Task: estimate the DFT (PBEsol) result for CrZr2S4 [C2/m].
Answer: plasma frequency per spin channel 1.5 eV, DOS at EF per spin channel 0.30 per eV per atom, λep in each spin channel 0.67 and electron–phonon transport coupling constant λtr for carriers of either spin 0.64

Q: What does DFT (r2SCAN) give for BaZn5 [Cmcm]?
A: The plasma energy ħω_p is 3.9 eV, the root-mean-square Fermi velocity is 0.57 ×10⁶ m/s, the spin-summed density of states at the Fermi energy is 0.36 per eV per atom, the electron-phonon coupling strength is 0.45, the electron–phonon transport coupling constant λtr is 0.44 and the phonon energy ħω where cumulative λtr(ω) reaches λtr/2 is 12 meV.

Q: What does DFT (r2SCAN) give for Pd5AgP [P4/mmm]?
A: The plasma energy ħω_p is 5.0 eV, the root-mean-square Fermi velocity is 0.62 ×10⁶ m/s, the ħω_ln is 14 meV, the λ-weighted rms phonon frequency √⟨ω²⟩ is 19 meV, the λ⟨(ħω)²⟩ is 75 meV² and the phonon energy at 50% of the integrated e-ph coupling strength λ is 14 meV.

Task: estimate the DFT (r2SCAN) result for HgSb2 [P-3m1].
Answer: plasma energy ħω_p 5.1 eV, root-mean-square Fermi velocity 1.00 ×10⁶ m/s, spin-summed density of states at the Fermi energy 0.30 per eV per atom, electron-phonon coupling strength 0.78, electron–phonon transport coupling constant λtr 0.76 and phonon energy ħω where cumulative λtr(ω) reaches λtr/2 5.6 meV

Task: estimate the DFT (r2SCAN) result for MnP-type MoAs [Pnma].
Answer: Drude plasma frequency in the a direction 3.4 eV, Drude plasma frequency along b 3.3 eV and ωp (E ∥ c) 2.4 eV

Q: What does DFT (PBEsol) give for Mn2Ge [P-62m]?
A: The ωp for majority-spin electrons is 2.7 eV, the majority-spin electronic density of states N_↑(EF) is 0.31 per eV per atom, the majority-spin electron–phonon coupling constant λ is 0.30, the majority-spin transport electron-phonon coupling constant is 0.33, the minority-spin plasma energy is 1.4 eV and the minority-spin electronic density of states N_↓(EF) is 0.23 per eV per atom.

Task: estimate the DFT (r2SCAN) result for MoAl5 [P6322].
Answer: plasma energy ħω_p 3.8 eV, root-mean-square Fermi velocity 0.72 ×10⁶ m/s, spin-summed density of states at the Fermi energy 0.16 per eV per atom, electron-phonon coupling strength 0.16, electron–phonon transport coupling constant λtr 0.16 and phonon energy ħω where cumulative λtr(ω) reaches λtr/2 29 meV

Task: estimate the DFT (PBEsol) result for Fe2MnAl [I4mm].
Answer: plasma frequency per spin channel 1.8 eV, DOS at EF per spin channel 0.66 per eV per atom, λep in each spin channel 1.18 and electron–phonon transport coupling constant λtr for carriers of either spin 1.16

Q: What does DFT (r2SCAN) give for HfCu2P2 [P-3m1]?
A: The plasma energy ħω_p is 2.6 eV, the root-mean-square Fermi velocity is 0.63 ×10⁶ m/s, the spin-summed density of states at the Fermi energy is 0.10 per eV per atom, the electron-phonon coupling strength is 0.13, the electron–phonon transport coupling constant λtr is 0.15 and the phonon energy ħω where cumulative λtr(ω) reaches λtr/2 is 15 meV.

Task: estimate the DFT (r2SCAN) result for TiAl2 [I41/amd].
Answer: plasma energy ħω_p 3.4 eV, root-mean-square Fermi velocity 0.47 ×10⁶ m/s, ħω_ln 29 meV, λ-weighted rms phonon frequency √⟨ω²⟩ 32 meV, λ⟨(ħω)²⟩ 170 meV² and phonon energy at 50% of the integrated e-ph coupling strength λ 29 meV

Task: estimate the PBEsol with spin–orbit coupling result for mitrofanovite Pt3Te4.
Answer: plasma energy ħω_p 4.3 eV, root-mean-square Fermi velocity 0.72 ×10⁶ m/s, spin-summed density of states at the Fermi energy 0.32 per eV per atom, electron-phonon coupling strength 0.29, electron–phonon transport coupling constant λtr 0.27 and phonon energy ħω where cumulative λtr(ω) reaches λtr/2 12 meV

Task: estimate the DFT (r2SCAN) result for C40 tantalum disilicide.
Answer: Drude plasma frequency in the a direction 3.4 eV and ωp (E ∥ c) 4.2 eV
Experimentally, it has a plasma energy of 2.7 eV (optical) and a plasma energy of 2.6 eV (Drude fit to optical constants).

Q: What does DFT (r2SCAN) give for half-Heusler MgAuSn?
A: The plasma energy ħω_p is 6.8 eV, the root-mean-square Fermi velocity is 1.09 ×10⁶ m/s, the spin-summed density of states at the Fermi energy is 0.33 per eV per atom, the electron-phonon coupling strength is 0.31, the electron–phonon transport coupling constant λtr is 0.29 and the phonon energy ħω where cumulative λtr(ω) reaches λtr/2 is 15 meV.

Task: estimate the DFT (r2SCAN) result for LaPtAuGa2 [P4/nmm].
Answer: plasma energy ħω_p 4.6 eV, root-mean-square Fermi velocity 0.56 ×10⁶ m/s, ħω_ln 7.6 meV, λ-weighted rms phonon frequency √⟨ω²⟩ 11 meV, λ⟨(ħω)²⟩ 80 meV² and phonon energy at 50% of the integrated e-ph coupling strength λ 7.3 meV

Q: What does PBEsol with spin–orbit coupling give for ordered Sn0.75Ge0.25 [P-4m2]?
A: The plasma energy ħω_p is 1.5 eV, the root-mean-square Fermi velocity is 0.62 ×10⁶ m/s, the spin-summed density of states at the Fermi energy is 0.07 per eV per atom, the electron-phonon coupling strength is 0.05, the electron–phonon transport coupling constant λtr is 0.05 and the phonon energy ħω where cumulative λtr(ω) reaches λtr/2 is 14 meV.

Task: estimate the PBEsol with spin–orbit coupling result for Ta2Nb3Mo2 [R-3m].
Answer: plasma energy ħω_p 6.4 eV, root-mean-square Fermi velocity 0.51 ×10⁶ m/s, ħω_ln 17 meV, λ-weighted rms phonon frequency √⟨ω²⟩ 20 meV, λ⟨(ħω)²⟩ 230 meV² and phonon energy at 50% of the integrated e-ph coupling strength λ 19 meV